Computed values

Sb(BF4)F4 (111) surface (Cmcm) by r²SCAN+rVV10 → E_surf 0.11 J/m^2
KLaTeSe (R3m) by r²SCAN+rVV10 → bulk modulus B 32 GPa
CaNd3Ru4O12 (Pm) by r2SCAN → density ρ 7.41 g/cm3, formation energy ΔE_cp relative to the most competing phases 35 meV per atom, electronic density of states at the Fermi level N(E_F) 0.35 per eV per atom
tetragonal lithium manganese(III) oxide by HSE06 → computed smallest direct gap 3.56 eV, density ρ 4.24 g/cm3, formation energy ΔE_cp relative to the most competing phases 7 meV per atom; vs experiment: LiMnO2 (orthorhombic, Pmmn): density 4.2 g/cm³
HgScInSnS6 (I41md), (101) surface by r²SCAN+rVV10 → E_surf 0.60 J/m^2
Zn8FeGa3O9N3 (P1) by r2SCAN → density ρ 5.70 g/cm3, formation energy ΔE_cp relative to the most competing phases 63 meV per atom, cohesive energy 4.02 eV/atom, electronic density of states at the Fermi level N(E_F) 0.21 per eV per atom
Ti2AuN (P4/nmm) by r2SCAN → average volume per atom 13.4 Å³ per atom
Cu3AuO4 (P2/m) by r2SCAN → density ρ 7.96 g/cm3, formation energy ΔE_cp relative to the most competing phases 79 meV per atom, cohesive energy 3.86 eV/atom, electronic density of states at the Fermi level N(E_F) 0.03 per eV per atom
cesium tungstate (001) surface (Pnma) by r2SCAN → ionization potential (IP) 5.69 eV
Ti8Pb3O4 (C2/m) by r2SCAN → magnetization M 0.05 μ_B/atom
SRO (R-3) by r2SCAN (remark: the magnetic order is undecided) → largest site-resolved magnetic moment 1.05 μB, J_s 0.00 T; vs experiment: SrRuO3 (Pnma): ordered moment 1.4 μB (for Ru, at a low temperature, by neutron diffraction, on a powder); SrRuO3 (orthorhombic, Pnma): saturation magnetisation 0.25 T (0 K)
platinum (Im-3m) by r2SCAN → formation energy 0.10 eV/atom
CuAsO4 (Cmmm) by r²SCAN+U+rVV10 → formation energy -0.98 eV/atom
GaIrO4 (Cmmm) by r2SCAN → magnetization M 0.00 μ_B/atom
PtZn3 (I4/mmm), (112) surface by r2SCAN → WF 4.51 eV
In3SbS6 (P21/m) by r²SCAN+rVV10 → magnetization M 0.00 μ_B/atom